r²SCAN predicts that AlTa [P3m1, No. 156] has a density of states within about 0.2 eV of the Fermi level of 0.656 states/eV per atom.

HSE06@PBE gives Si2CO6 [C2] (-2.4% uniaxial strain along [010]) a calculated band gap of 8.53 eV.

PBEsol gives Sr2RuNbO6 [I4/m] (-1.5% biaxial strain in the (001) plane) a density of states within about 0.2 eV of the Fermi level of 0.326 states/eV per atom, a spin polarisation near the Fermi level of -73.79 %, a largest spin moment on one atom of 0.749 μB, an energy relative to the unstrained cell of 6.699 meV/atom and a mean in-plane stress, positive in tension of -5.393 GPa.

MACE-MPA-0 (machine-learned potential) gives Li7TaSe6 [R3, No. 146] a formation energy of -1.07 eV/atom.

vdW-DF-cx gives C40 CrSi2 (remark: without LO-TO splitting) a highest zone-center phonon frequency of 483 cm-1. In the lab, it shows a highest zone-centre phonon of 456 cm⁻¹ (the highest Raman-active mode, at 295 K, by Raman spectroscopy, on a single crystal).

rSCAN predicts that InGa [R-3m, No. 166] (remark: doubtful) has a density of states within about 0.2 eV of the Fermi level of 0.340 states/eV per atom.

GW (G0W0 from PBE) predicts that Ta2O5 [Cmmm, No. 65] has a calculated smallest direct gap of 4.079 eV. In the lab, Ta2O5 (Amm2) shows a band gap of 4.0 eV (powder, diffuse reflectance).

r²SCAN gives zinc-blende SnGe (remark: without LO-TO splitting) a highest zone-center phonon frequency of 236 cm-1.

HSE06@PBE gives a nanosheet of MoSeTe a calculated band gap of 1.80 eV.

Stillinger-Weber (force field) predicts that CdZnSSe [P3m1, No. 156] has a volume of 23.8 Å³/atom.

PBEsol predicts that Hg2SeTe [P-4m2, No. 115] has a volume of 31.8 Å³/atom.

r²SCAN predicts that Al2NP [P-6m2, No. 187] has a hole mass (harmonic mean over directions) of 1.196 m_e.

PBE gives ScCu3In2O6 [C2/m] a calculated smallest direct gap of 1.255 eV.

r²SCAN gives Ag5CuSn2 [Pmm2, No. 25] (uniaxial strain ε = -0.5% along [010]) a density of states within about 0.2 eV of the Fermi level of 0.262 states/eV per atom, an energy relative to the unstrained cell of 0.113 meV/atom and a uniaxial stress, positive in tension of -0.384 GPa.

PBE predicts that ZrNbCl6 [Fm-3m, No. 225] (remark: without LO-TO splitting) has a highest zone-center phonon frequency of 380 cm-1.

SCC-DFTB (tight binding) predicts that R8 Si [R-3, No. 148] (biaxial ε_∥ = +0.5%, (0001) plane) has an energy relative to the unstrained cell of 0.581 meV/atom and a mean in-plane stress, positive in tension of 1.023 GPa.

PET-OMAD-S (machine-learned potential) gives ZnIn [C2/m, No. 12] a bulk modulus of 52 GPa.

LDA predicts that BN [P63/mmc, No. 194] (biaxial ε_∥ = -0.5%, (0001) plane) has an energy relative to the unstrained cell of 1.893 meV/atom and a mean in-plane stress, positive in tension of -5.897 GPa.

r²SCAN gives ZnCd3Te4 [P-43m, No. 215] a shear modulus (Hill average) of 16.54 GPa, a Young's modulus (Hill average) of 43.93 GPa, an elastic constant C11 of 56.29 GPa, an elastic constant C12 of 35.81 GPa and an elastic constant C44 of 22.80 GPa.

r²SCAN+rVV10 predicts that TmLi2In [Fm-3m, No. 225] has a density of states within about 0.2 eV of the Fermi level of 2.215 states/eV per atom, a mean Fermi velocity of 0.861 10⁵ m/s, a spin polarisation near the Fermi level of -88.42 % and a largest spin moment on one atom of 1.542 μB.

PBEsol predicts that Mg4SnSiO8 [C2/m, No. 12] (remark: doubtful) has a hole mass (harmonic mean over directions) of 3.464 m_e.

HSE06@PBE predicts that Cs2SeBr6 [Fm-3m, No. 225] (uniaxial strain ε = -1.2% along [111]) has a calculated smallest direct gap of 3.101 eV.

rVV10 predicts that W3MoS8 [P-6m2, No. 187] has a lattice constant a of 3.214 Å, a lattice constant c of 24.93 Å, a density of 6.731 g/cm³ and a mean distance to the nearest neighbour of 2.439 Å.

MACE-MPA-0 (machine-learned potential) gives CoPt3Ni2Si3 [P3m1, No. 156] a volume of 14.7 Å³/atom.

PBEsol gives α-NaAlO2 [R-3m] (-0.5% uniaxial strain along [1-100]) a volume of 9.4 Å³/atom.

PBE predicts that alpha-quartz GeO2 [P3221] (remark: doubtful) has a hole mass (harmonic mean over directions) of 4.445 m_e.

SevenNet-0 (machine-learned potential) predicts that ZnHgS2 [P-4m2, No. 115] (uniaxial strain ε = +0.75% along [100]) has a lowest optical phonon at the zone centre (negative if imaginary) of 51.74 cm⁻¹.

TPSS gives Ca2HfRuO6 [C2/m, No. 12] (cell parameters taken from Sr2HfRuO6) a net magnetic moment of 0.20 μB/atom.

MACE-MPA-0 (machine-learned potential) gives FePtNi6 [Fm-3m, No. 225] a formation energy of -0.06 eV/atom.

PET-OMAD-S (machine-learned potential) predicts that YSc2InN4 [Pmm2, No. 25] (under biaxial strain of +2% in the (001) plane, other dimensions fixed) has an energy relative to the unstrained cell of 12.88 meV/atom and a mean in-plane stress, positive in tension of 8.014 GPa.

optB86b-vdW gives Mg3Na2P2S [P4/mmm, No. 123] (remark: doubtful: it includes the strain energy of another functional's geometry) a formation energy of -0.65 eV/atom.

PBE gives CoPd [P4/mmm] a density of states within about 0.2 eV of the Fermi level of 1.222 states/eV per atom, a mean Fermi velocity of 3.228 10⁵ m/s, a spin polarisation near the Fermi level of -77.52 % and a largest spin moment on one atom of 1.896 μB. In the lab, CoPd (phase not stated) shows an ordered moment of 1.97 μB (for Co, neutron diffraction).